Calculated properties

ordered NiGe0.25Si0.75 (space group R3) was studied in revTPSS, where its electronic density of states near the Fermi level (within about 0.2 eV) equals 0.339 states/eV per atom. Within PBE, WMo4 (space group I4/m) (+1.5% biaxial strain in the (100) plane) is found to have an electronic density of states near the Fermi level (within about 0.2 eV) of 0.577 states/eV per atom. MoP (space group P63/mmc) (started as NiAs type) was studied in LDA, where its electronic density of states near the Fermi level (within about 0.2 eV) equals 0.431 states/eV per atom and its mean carrier speed at the Fermi energy equals 5.892 10⁵ m/s. Within optB88-vdW, ordered HfVGe0.5Si0.5 (space group P4mm) is found to have an electronic density of states near the Fermi level (within about 0.2 eV) of 0.441 states/eV per atom. LuCu2Li (space group Fm-3m) (on the lattice of LuCu2In) was studied in PBE+D3(BJ), where its electronic density of states near the Fermi level (within about 0.2 eV) equals 0.686 states/eV per atom and its mean carrier speed at the Fermi energy equals 5.442 10⁵ m/s. GeSiCSn (space group P3m1) was studied in LDA, where its electronic density of states near the Fermi level (within about 0.2 eV) equals 0.184 states/eV per atom. Within LDA, CoFe3B2 (space group Fmm2) (under biaxial strain of +1.6% in the (010) plane, other dimensions fixed) is found to have an electronic density of states near the Fermi level (within about 0.2 eV) of 0.768 states/eV per atom, a degree of spin polarisation around EF of -0.20 %, a highest spin magnetic moment among all atomic sites of 1.643 μB, a total energy per atom referenced to zero strain of 8.633 meV/atom and an average of the two in-plane principal stresses (tension taken as positive) of 10.21 GPa. ordered In0.6Ga0.4As0.2Sb0.8 (space group R3m) was studied in PBEsol (remark: doubtful), where its electronic density of states near the Fermi level (within about 0.2 eV) equals 0.070 states/eV per atom. Within PBEsol, Ni3Fe4 (space group Immm) (under biaxial strain of -3.6% in the (001) plane, other dimensions fixed) is found to have an electronic density of states near the Fermi level (within about 0.2 eV) of 0.874 states/eV per atom, a degree of spin polarisation around EF of -4.00 %, a highest spin magnetic moment among all atomic sites of 2.346 μB, a total energy per atom referenced to zero strain of 49.35 meV/atom and an average of the two in-plane principal stresses (tension taken as positive) of -21.39 GPa. Ni2PdFe (space group P4/mmm) was studied in PBEsol, where its electronic density of states near the Fermi level (within about 0.2 eV) equals 0.791 states/eV per atom, its degree of spin polarisation around EF equals -61.90 % and its highest spin magnetic moment among all atomic sites equals 2.987 μB. zinc-blende Sn0.5Ge0.5 (under biaxial strain of -1.5% in the (110) plane, other dimensions fixed) was studied in PBE, where its electronic density of states near the Fermi level (within about 0.2 eV) equals 0.050 states/eV per atom, its total energy per atom referenced to zero strain equals 4.676 meV/atom and its average of the two in-plane principal stresses (tension taken as positive) equals -1.757 GPa. TiTa2NbC4 (space group R3m) (+2% biaxial strain in the (0001) plane, other dimensions held) was studied in rev-vdW-DF2, where its electronic density of states near the Fermi level (within about 0.2 eV) equals 0.328 states/eV per atom. Within r²SCAN, AuBi2Ag (space group Cmmm) (with the lattice vectors of AgIn2Au) is found to have an electronic density of states near the Fermi level (within about 0.2 eV) of 0.331 states/eV per atom and a mean carrier speed at the Fermi energy of 13.39 10⁵ m/s. WReS4 (space group P-6m2) (at 6 GPa) was studied in optB88-vdW, where its electronic density of states near the Fermi level (within about 0.2 eV) equals 0.517 states/eV per atom and its highest spin magnetic moment among all atomic sites equals 0.000 μB. MgMo (space group Pm-3m) (with the lattice vectors of TiMg) was studied in PBE, where its electronic density of states near the Fermi level (within about 0.2 eV) equals 1.626 states/eV per atom, its mean carrier speed at the Fermi energy equals 3.562 10⁵ m/s, its degree of spin polarisation around EF equals 25.04 %, its elastic stiffness constant C11 equals -0.87 GPa, its elastic stiffness constant C12 equals 77.70 GPa and its elastic stiffness constant C44 equals 62.08 GPa. AgCa2Ge (space group Amm2) was studied in PBEsol, where its electronic density of states near the Fermi level (within about 0.2 eV) equals 0.602 states/eV per atom and its mean carrier speed at the Fermi energy equals 3.783 10⁵ m/s. Within r²SCAN+rVV10, bcc Cs is found to have an electronic density of states near the Fermi level (within about 0.2 eV) of 1.177 states/eV per atom and a mean carrier speed at the Fermi energy of 6.179 10⁵ m/s. Within LDA, β-MnO2 (space group P42/mnm) is found to have an electronic density of states near the Fermi level (within about 0.2 eV) of 0.382 states/eV per atom and a highest spin magnetic moment among all atomic sites of 2.230 μB. When it is measured, the ordered moment is 2.34 μB (rutile, for Mn, neutron scattering). Within LDA, SnSi4CGe4 (space group R3m) (under an applied pressure of 9 GPa) is found to have an electronic density of states near the Fermi level (within about 0.2 eV) of 0.168 states/eV per atom. Within BLYP, AuLiSb (space group P4/nmm) (-3% equibiaxial strain in (100)) is found to have an electronic density of states near the Fermi level (within about 0.2 eV) of 0.594 states/eV per atom, a total energy per atom referenced to zero strain of 6.580 meV/atom and an average of the two in-plane principal stresses (tension taken as positive) of -1.587 GPa. ordered Bi2Se0.5Te2.5 (space group Cm) was studied in PBE+D3(BJ) (remark: doubtful), where its electronic density of states near the Fermi level (within about 0.2 eV) equals 0.042 states/eV per atom. Within PBE, GdBa (space group Pm-3m) (-2% equibiaxial strain in (001)) (remark: doubtful) is found to have an electronic density of states near the Fermi level (within about 0.2 eV) of 2.347 states/eV per atom and a degree of spin polarisation around EF of -38.03 %. Mn2PBr (space group R3m) was studied in rev-vdW-DF2 (remark: doubtful), where its electronic density of states near the Fermi level (within about 0.2 eV) equals 0.543 states/eV per atom and its degree of spin polarisation around EF equals -23.77 %. Within LDA (VWN)+SOC, CuAu-type BiLi ([100] axis strained uniaxially by +0.8%) is found to have an electronic density of states near the Fermi level (within about 0.2 eV) of 0.327 states/eV per atom and a mean carrier speed at the Fermi energy of 11.35 10⁵ m/s. Within PBE, ordered Sn0.25Si0.25Ge0.5 (space group R3m) ([0001] axis strained uniaxially by -1.6%) is found to have an electronic density of states near the Fermi level (within about 0.2 eV) of 0.052 states/eV per atom. Within revPBE, Pt2PdCoGe2Si2 (space group I4mm) (+1% equibiaxial strain in (001)) is found to have an electronic density of states near the Fermi level (within about 0.2 eV) of 0.236 states/eV per atom, a total energy per atom referenced to zero strain of 2.046 meV/atom and an average of the two in-plane principal stresses (tension taken as positive) of 2.167 GPa. WCO (space group C2/m) was studied in PBE, where its electronic density of states near the Fermi level (within about 0.2 eV) equals 0.383 states/eV per atom. Ag3Co (space group Pmm2) was studied in PW91, where its electronic density of states near the Fermi level (within about 0.2 eV) equals 0.954 states/eV per atom, its mean carrier speed at the Fermi energy equals 2.644 10⁵ m/s, its degree of spin polarisation around EF equals -72.66 % and its highest spin magnetic moment among all atomic sites equals 1.797 μB. An isolated sheet of TaWTe4 (biaxial strain ε∥ = +1.5%) was studied in LDA, where its electronic density of states near the Fermi level (within about 0.2 eV) equals 0.323 states/eV per atom and its average in-plane stress (tensile positive) equals 1.831 N/m. GeTaCSn (space group P3m1) was studied in PBE, where its electronic density of states near the Fermi level (within about 0.2 eV) equals 0.529 states/eV per atom, its mean carrier speed at the Fermi energy equals 4.268 10⁵ m/s, its elastic stiffness constant C11 equals 96.32 GPa, its elastic stiffness constant C12 equals 101.8 GPa, its elastic stiffness constant C13 equals 61.89 GPa and its elastic stiffness constant C33 equals 214.9 GPa. CrHfSb2 (space group P-3m1) was studied in PBEsol (remark: not the ground state), where its electronic density of states near the Fermi level (within about 0.2 eV) equals 0.629 states/eV per atom, its mean carrier speed at the Fermi energy equals 3.444 10⁵ m/s, its degree of spin polarisation around EF equals 26.52 % and its highest spin magnetic moment among all atomic sites equals 2.731 μB. NiTaH (space group Amm2) was studied in r²SCAN, where its electronic density of states near the Fermi level (within about 0.2 eV) equals 0.677 states/eV per atom and its mean carrier speed at the Fermi energy equals 4.337 10⁵ m/s.